Simulation summary

PET-OMat-S (machine-learned potential) gives LaNdH6 (R-3m) a Hill-averaged shear modulus G_H of 30.71 GPa, a Young's modulus (Voigt–Reuss–Hill average) of 81.52 GPa, an elastic stiffness constant C11 of 160.8 GPa, an elastic stiffness constant C12 of 49.00 GPa, an elastic stiffness constant C13 of 25.84 GPa and an elastic stiffness constant C33 of 185.4 GPa.
DFT-r2SCAN gives hcp La (P63/mmc) (started as hcp) a V/N of 38 Å³/atom. In the lab, La (Fm-3m) shows a volume of 37.13 Å³/atom (diffraction).